According to DFT-PBEsol, L12 PtNi3 [Pm-3m] has a volume of 11.7 Å^3/atom.
According to EAM (force field), intermetallic NiZr [P21/m] (remark: doubtful: it relaxed to a cell whose proportions differ from the given one's by over 8%) has a volume of 15.8 Å^3/atom. When NiZr (Cmcm) is measured, the volume is 16.65 Å³/atom (diffraction).
According to PET-MAD-S 1.6 (machine-learned potential), Ba2Au2In [Immm] has a volume of 30.9 Å^3/atom.
According to MACE-MPA-0 (machine-learned potential), ordered Sn0.5Ge0.5S2 [P2221] (2/2 superlattice) has a volume of 27.3 Å^3/atom.
At the DFT (r2SCAN) level, alpha-AgGaO2 shows a volume of 12.0 Å^3/atom. In experiments on AgGaO2 (Pna21), the volume is 13.59 Å³/atom (293 K, diffraction).
According to MACE-MPA-0 (machine-learned potential), CsAuSeS [P2/m] (4/4 superlattice) has a volume of 33.4 Å^3/atom.
At the DFT-PBEsol level, YNi2In [Pmma] shows a volume of 17.2 Å^3/atom.
At the DFT-PBEsol level, manganese vanadium silicide (Mn2VSi) [F-43m] (remark: doubtful) shows a volume of 11.4 Å^3/atom.
At the DFT (r2SCAN) level, intermetallic Ta3Au [P4/mmm] shows a volume of 17.8 Å^3/atom. When Ta3Au (Pm-3n) is measured, the volume is 17.78 Å³/atom (diffraction).
According to PET-OMat-S (machine-learned potential), SrLaLiSTe2 [Cmcm] has a volume of 29.7 Å^3/atom.
According to MACE-MPA-0 (machine-learned potential), zirconium hafnium chromium selenide (ZrHfCrSe) [Amm2] (1/1 superlattice) has a volume of 18.4 Å^3/atom.
At the DFT-PBEsol level, cubic perovskite YAlO3 [Pm-3m] shows a volume of 9.9 Å^3/atom. Measurements on YAlO3 (P63/mmc) find a volume of 12.34 Å³/atom (diffraction).
At the DFT-PBEsol level, KNaPo [P4/nmm] shows a volume of 36.5 Å^3/atom.
According to DFT (r2SCAN), Hf2Zr2C3S [Cmmm] (1 + 1 superlattice) has a volume of 13.9 Å^3/atom.
According to r²SCAN+SOC, Ba2ScBiN6 [P4/mmm] (1 + 1 superlattice) has a volume of 16.1 Å^3/atom.
At the hybrid DFT (HSE06) level, barium indium tin hydride (BaInSnH) [P3m1] shows a volume of 26.7 Å^3/atom.